HISS predicts that Nb3Mo2Co (space group P4/mmm) has an average DOS within approximately ±0.4 eV of the Fermi level of 0.552 states/eV per atom.
HSE06 gives the (010) facet of Al4PAsSb2 (space group Cm, No. 8) (t_film = 10.4 Å) an ionization potential (IP) of 5.57 eV.
SevenNet-0 (machine-learned potential) predicts that the (110) facet of Ir2O2F3 (space group C2/c, No. 15) (t_film = 8.7 Å) has a surface energy per unit area of 0.98 J m-2.
MS-PBEl predicts that Cd4SnSe5 (space group C2/m, No. 12) has an average DOS within approximately ±0.4 eV of the Fermi level of 0.107 states/eV per atom.
HSE06 gives the (100) surface of NaMg2AlS4 (space group I-42m) (6.0 Å film) an ionization potential (IP) of 6.37 eV.
rev-vdW-DF2 gives Zr5CoPb3 (space group P63/mcm, No. 193) an average DOS within approximately ±0.4 eV of the Fermi level of 0.908 states/eV per atom.
In experiments on Ga2PAs (alloy, F-43m), the band gap is 2.0 eV (300 K). PBEsol predicts that Ga2PAs (space group Pm) has a computed max. energy gap near E_F of 0.971 eV and a computed HOMO-LUMO energy gap ΔE_HL of 0.971 eV.
HISS predicts that MnFe2Ga (space group Immm, No. 71) has a computed E_gap of 0.00 eV.
PBEsol predicts that a neutral Si-on-Co antisite in ThCr2Si2-type SrCo2Si2 (space group I4/mmm) (25-atom cell, from the pure elements) has a formation energy of 1.20 eV.
r2SCAN+D3(BJ) gives LiNbO2 (space group P63/mmc, No. 194) a computed max. energy gap near E_F of 1.858 eV and a computed HOMO-LUMO energy gap ΔE_HL of 1.858 eV.
r²SCAN predicts that Zr at the Nb position (Zr_Nb) in NbMoRu6 (space group P4/mmm, No. 123) (substitution level 1/4) has an average DOS within approximately ±0.4 eV of the Fermi level of 1.033 states/eV per atom.
r²SCAN predicts that Cr at the B position (Cr_B) in zinc-blende BP (space group F-43m, No. 216) (substitution level 1/27) has a lattice parameter along the a axis of 4.571 Å, a mean dopant–neighbour distance over the 4 closest atoms of 2.195 Å and a relative change in volume per atom of 2.294 %.
LDA gives the (10-11) facet of Co5Te6 (space group R-3, No. 148) (t_film = 10.8 Å) (remark: doubtful: it includes the strain energy of another functional's geometry) a surface energy per unit area of 0.76 J m-2.
PET-MAD-S 1.6 (machine-learned potential) gives a neutral Hg antisite on the S site (Hg_S) (next to 4 Zn) in HgZn5S3Se3 (space group Pm, No. 6) (24-site supercell, all Δμ = 0 relative to the elemental phases) a formation energy of 4.03 eV.
SOGGA predicts that the (100) surface of Ti5Sn (space group Cmmm) (8.0 Å film) has a vacuum work function of 3.97 eV.
HSE06 predicts that Pt3Ni (space group R-3m) has a net magnetization of 0.52 μB per atom.
r²SCAN gives the (10-10) facet of MgSc2Hf (space group R-3m, No. 166) (t_film = 4.6 Å) an average DOS within approximately ±0.2 eV of the Fermi level of 1.644 states/eV per atom.
PBEsol gives the (010) facet of Ca3Mg2Ga (space group Cmmm, No. 65) (t_film = 16.1 Å) a surface energy per unit area of 0.67 J m-2.
r2SCAN+SOC gives RuRh2Pt6 (space group C2/m) (remark: doubtful: it includes the strain energy of another functional's geometry) an E_f of 0.00 eV/atom.
r2SCAN+D3(BJ) predicts that RhSbSe4 (space group C2/m) has an average volume per atom of 23.5 A^3/atom.
HSE06 predicts that Cd4Hg2SeTe5 (space group P3m1, No. 156) has a computed max. energy gap near E_F of 0.705 eV and a computed HOMO-LUMO energy gap ΔE_HL of 0.705 eV.
In the lab, ZnSnP2 (I-42d) shows a band gap of 1.66 eV (chalcopyrite, at Γ). HSE06 gives chalcopyrite ZnSnP2 (space group I-42d, No. 122) a computed max. energy gap near E_F of 1.717 eV and a computed HOMO-LUMO energy gap ΔE_HL of 1.717 eV.
In experiments on undoped MgGeO3 (Pbca), the optical gap is 5.68 eV (polycrystal, 295 K, diffuse reflectance). optPBE-vdW gives Mn at the Ge position (Mn_Ge) in post-perovskite MgGeO3 (substitution level 1/6) a computed max. energy gap near E_F of 1.469 eV and a computed HOMO-LUMO energy gap ΔE_HL of 1.469 eV.
vdW-DF2 gives Li at the Ag position (Li_Ag) in La2NiAgZn (space group P21/m, No. 11) (dopant: Li, 25%) an average DOS within approximately ±0.4 eV of the Fermi level of 0.838 states/eV per atom.